DFT results

| crystal | space group | system | theory | volume [Å³ per atom] | experiment |
|---|---|---|---|---|---|
| Nd2CuO4 | I4/mmm | (001) plane strained biaxially by +0.75% | r2SCAN meta-GGA | 13.3 | unstrained Nd2CuO4 (I4/mmm): volume 13.57 Å³/atom (293 K, diffraction) |